When Mo1 Se3 Te1 W1 (P3m1) (-2.4% [0001] uniaxial strain) is calculated with GW (G0W0 from PBE), the calculated energy gap is 0.89 eV.
When Bi3 Sc2 Tl1 (P-6m2) is calculated with DFT-PBEsol (remark: doubtful: it includes the strain energy of another functional's geometry), the formation energy is -0.28 eV/atom.
We ran DFT-PBEsol on rock-salt ZrN (Fm-3m) ((001) plane strained biaxially by -3%) and found that its min. optical phonon freq. at Γ (imag. as negative) is 466.6 1/cm.
We ran DFT-PBE on Al2 Bi1 La1 O6 (P42/mcm) and found that its average electron effective mass is 0.47 m0.
We ran DFT-PBEsol on Ge1 O8 Zr3 (Pmm2) and found that its V/N is 11.0 Å3/atom. In the lab, Ge1 O8 Zr3 (I-42m) shows a volume of 10.91 Å³/atom (diffraction).
When AlB2N3 (Cmcm) is calculated with rev-vdW-DF2, the cell length a is 2.669 angstrom, the cell length b is 14.45 angstrom, the c is 5.852 angstrom, the density ρ is 2.668 g/cm3 and the average nearest-neighbor distance is 1.507 angstrom.
We ran PET-OMat-S (machine-learned potential) on rutile HfO2 (P42/mnm) and found that its min. optical phonon freq. at Γ (imag. as negative) is 94.35 1/cm.
When Ge2Sc2Te5 (P-3m1) is calculated with DFT (LDA), the V/N is 27.1 Å3/atom.
We ran PET-OMat-S (machine-learned potential) on BiSb (R3m) (+4.5% biaxial strain in the (11-20) plane) (remark: without LO-TO splitting) and found that its top zone-centre optical mode is 107 1/cm.
We ran HSE06@PBE on ordered Hf0.75Zr0.25O2 (P-4m2) ((100) plane strained biaxially by -2%) and found that its calculated energy gap is 6.33 eV.
We ran MACE-MPA-0 (machine-learned potential) on Cu1 H1 O6 P2 (R32) and found that its min. optical phonon freq. at Γ (imag. as negative) is -1042 1/cm.
We ran DFT-PBEsol on Pd1 S2 (Pbca) (remark: doubtful: it includes the strain energy of another functional's geometry) and found that its formation energy is -0.33 eV/atom. When Pd1 S2 (Pbca) is measured, the formation enthalpy is -81.2 kJ/mol, or -0.281 eV/atom (298 K).